Simulation summary

Pb2Sn2SeTe3 (space group P4/mmm, #123) was studied in r2SCAN (remark: doubtful: it includes the strain energy of another functional's geometry), where its formation enthalpy equals -0.40 eV/atom.
Cd3Hg2S3Se2 (space group R3m, #160) (-1.5% biaxial strain in the (0001) plane) was studied in Stillinger-Weber (force field), where its total energy per atom referenced to zero strain equals 4.378 meV/atom and its mean in-plane stress (negative in compression) equals -1.825 GPa.
When unstrained MnSi (P213) is measured, the volume is 11.82 Å³/atom (diffraction). Within PET-OMat-S (machine-learned potential), B20 manganese monosilicide (space group P213, #198) (+3% uniaxial strain along [110]) is found to have a volume per atom of 11.8 A^3/atom.
Within PBE, GaBAsSb (space group R3m, #160) is found to have a ρ of 5.462 g/cc, a mean nearest-neighbour distance of 2.245 Å, a length of lattice vector a of 3.888 Å, a c lattice constant of 19.31 Å and an average of the 4 shortest interatomic distances from the B site of 2.297 Å.
Within optB88-vdW, a 2D form of MoSeTe (remark: doubtful) is found to have a CBM depth below vacuum of 3.40 eV.
Hf3ZrS8 (space group Pmm2) was studied in PBE, where its directionally averaged hole effective mass (harmonic mean) equals 0.369 m_0.
Within r2SCAN, Sc2Au2Sn (space group P4/mbm, #127) is found to have a volume per atom of 20.4 A^3/atom.
Within r2SCAN, Ag5FeF8 (space group R-3m, #166) is found to have a magnetization M of 0.36 μ_B/atom.
SrMnF4 (space group I4/mcm) was studied in HSE06, where its maximum spin magnetic moment on a single atom equals 4.212 μB.
Within r2SCAN, HfZr2TiSi4 (space group Pmm2, #25) (at 3 GPa) is found to have a length of lattice vector a of 3.755 Å, a cell parameter along the b axis of 7.536 Å, a c lattice constant of 4.756 Å, a ρ of 6.431 g/cc, a mean nearest-neighbour distance of 2.654 Å and a minimum first-shell distance around Hf of 2.747 Å.
Within PET-OMAD-S (machine-learned potential), Zn2Pd3 (space group Fmmm, #69) is found to have a Debye temperature derived from elastic moduli of 304.1 K.
Within PBEsol, Ag2SeBr6 (space group Fm-3m, #225) is found to have a directionally averaged hole effective mass (harmonic mean) of 0.899 m_0.